First-principles data

Calculations on a (010) film of BaZnP (about 12 Å thick (on the ordered crystal's own axes)) with HSEsol yield a calculated smallest valence-to-conduction band gap at the same k-point of 0.653 eV.
Calculations on a sheet of rhombohedral In$_2$ZrI$_6$ (space group R$\bar{3}$, rhombohedral) (4-layer stack) with HISS yield a calculated smallest valence-to-conduction band gap at the same k-point of 2.233 eV.
Calculations on trigonal CaAlSiH (space group P3m1, trigonal) with HSE12 yield a calculated smallest valence-to-conduction band gap at the same k-point of 1.890 eV.
Calculations on a sheet of orthorhombic ScTeI (space group Pmmn, orthorhombic) (2-layer stack) with HISS yield a calculated smallest valence-to-conduction band gap at the same k-point of 1.868 eV and a reciprocal of the direction-averaged inverse hole effective mass of 0.269 m_0.
With HSEsol, we obtain for a sheet of SiBiTe3 (space group P-31m) (1 layer) a calculated smallest valence-to-conduction band gap at the same k-point of 2.267 eV. Experimentally, bulk SiBiTe3 (R-3) has a band gap of 0.25 eV (infrared absorption edge).
Calculations on a sheet of AlSiTe (space group R-3m) (2 layers) with DFT-HSE06 yield a calculated smallest valence-to-conduction band gap at the same k-point of 2.220 eV.
Calculations on the (10-10) surface of CsIBr2 (space group R-3m) (14.8 Å film) with DFT-HSE06 yield a calculated smallest valence-to-conduction band gap at the same k-point of 2.979 eV.
With DFT-HSE06, we obtain for the (100) surface of Ga4AlPSb4 (space group Imm2) (4.2 Å film) a calculated smallest valence-to-conduction band gap at the same k-point of 1.202 eV.